Simulation summary

When As2O3 [No. 114] is calculated with r2SCAN (remark: without LO-TO splitting), the top optical phonon is 806 cm-1. In the lab, As2O3 (P21/c) shows a highest zone-centre phonon of 814 cm⁻¹ (Raman). When HfAgInSn [Pmmm] is calculated with PET-OMAD-S (machine-learned potential) (remark: without LO-TO splitting), the top optical phonon is 171 cm-1. When alpha-Ga2O3 (uniaxial strain ∥ [1-100]: +1.5%) is calculated with mBEEF, the volume is 9.8 Å³/atom. In experiments on unstrained Ga2O3 (C2/m), the volume is 10.44 Å³/atom (273 K, diffraction). When the erbium bismuth telluride Er2BiTe [No. 166] is calculated with HSE06, the density of states within about 0.2 eV of the Fermi level is 0.429 states/eV per atom, the spin polarisation near the Fermi level is -14.01 % and the largest spin moment on one atom is 3.015 μB. When intermetallic WAl3 [No. 123] is calculated with r²SCAN+SOC (remark: doubtful), the density of states within about 0.2 eV of the Fermi level is 0.439 states/eV per atom and the mean Fermi velocity is 5.698 10⁵ m/s. When the magnesium aluminum gallium selenide Mg3AlGaSe6 [No. 160] is calculated with r²SCAN+D3(BJ) (remark: without LO-TO splitting), the top optical phonon is 372 cm-1. We ran r2SCAN on tetragonal O3PbTi [No. 99] (uniaxial [110] strain of +1.5%, laterally clamped) and found that its energy relative to the unstrained cell is 2.169 meV/atom and its uniaxial stress, positive in tension is 3.958 GPa. We ran PBEsol on SnGe12Si3 [P3m1] (+3% biaxial strain in the (0001) plane, other dimensions held) and found that its calculated band gap is 0.00 eV. We ran HSE06 on Cu4O3S [No. 121] and found that its energy of formation is -0.25 eV/atom. We ran HSE06+BSE on the cesium silver hafnium fluoride CsAgHfF6 [No. 149] ([1-100]–[11-20] shear strain: +2.25%) and found that its binding energy of the lowest direct exciton is 3.218 eV. When Mg4Cd2TeSe5 [P1] (+2% uniaxial strain along [001]) is calculated with PBEsol, the lowest optical phonon at the zone centre (negative if imaginary) is 39.20 cm⁻¹, the mean electronic relative permittivity is 5.716 and the long-wavelength refractive index (mean over directions) is 2.391. When Sb6S3Se2Te4 [Cm] is calculated with PET-OMat-S+D3(BJ) (machine-learned potential), the volume is 28.1 Å³/atom. When the thallium silver telluride TlAgTe [No. 187] is calculated with PET-MAD-S 1.6 (machine-learned potential), the energy of formation is -0.25 eV/atom. Experiment gives TlAgTe (Pnma) a formation enthalpy of -62.8 kJ/mol (298 K, EMF). When rock-salt CaSe is calculated with PET-OMAD-S (machine-learned potential), the shear modulus (Hill average) is 32.33 GPa, the Young's modulus (Hill average) is 79.14 GPa, the elastic constant C11 is 111.3 GPa, the elastic constant C12 is 16.01 GPa, the elastic constant C44 is 24.83 GPa and the highest zone-centre vibration of the computed cell is 191.8 cm⁻¹. When Mg3AsClI2 [Pm] is calculated with PET-OMAD-S+D3(BJ) (machine-learned potential), the volume is 30.1 Å³/atom. We ran HSE06 on the indium aluminum arsenide In3Al2As5 [No. 160] (under 2 GPa pressure) and found that its lowest optical phonon at the zone centre (negative if imaginary) is 35.31 cm⁻¹. We ran PBEsol+D3(BJ) on intermetallic InGa2 [No. 141] and found that its density of states within about 0.4 eV of the Fermi level is 0.429 states/eV per atom. We ran PET-OMat-S (machine-learned potential) on In2PAs [R3m] (+3% biaxial strain in the (0001) plane) (remark: without LO-TO splitting) and found that its top optical phonon is 293 cm-1. When O3Rb2Te [No. 150] (+0.75% isotropic strain within the (0001) plane) is calculated with r²SCAN+SOC, the energy relative to the unstrained cell is 0.464 meV/atom and the mean in-plane stress, positive in tension is 0.425 GPa. We ran r²SCAN-L on MgGa2Se4 [P-42m] and found that its mean electron mass is 0.18 m_e. We ran MACE-MPA-0 (machine-learned potential) on N3OS2Sc6 [No. 12] and found that its shear modulus (Hill average) is 97.73 GPa, its Young's modulus (Hill average) is 238.5 GPa, its highest zone-centre vibration of the computed cell is 458.8 cm⁻¹, its energy of mixing from Sc2NO and Sc2NS in the R-3m structure is 72.31 meV/atom, its Poisson's ratio (Hill average) is 0.220 and its longitudinal speed of sound in a polycrystal is 8.142 km/s. We ran PBEsol on intermetallic SrAg5 [No. 216] and found that its volume is 20.1 Å³/atom. When SrAg5 (P6/mmm) is measured, the volume is 21.29 Å³/atom (diffraction). When rhombohedral FeLaO3 is calculated with r2SCAN, the net moment is 0.99 μB/atom. Measurements on FeLaO3 (orthorhombic perovskite, Pnma) find a saturation moment per atom of 0.0088 μB (single crystal, in a saturating field, weak ferromagnetic moment of canted antiferromagnet, bulk). When VNbCSn [P-3m1] is calculated with LDA, the density of states within about 0.2 eV of the Fermi level is 0.569 states/eV per atom.